[r²SCAN] BiTe [P-3m1]: average volume per atom = 36.3 A^3/atom; vs measured: volume 33.94 Å³/atom (diffraction)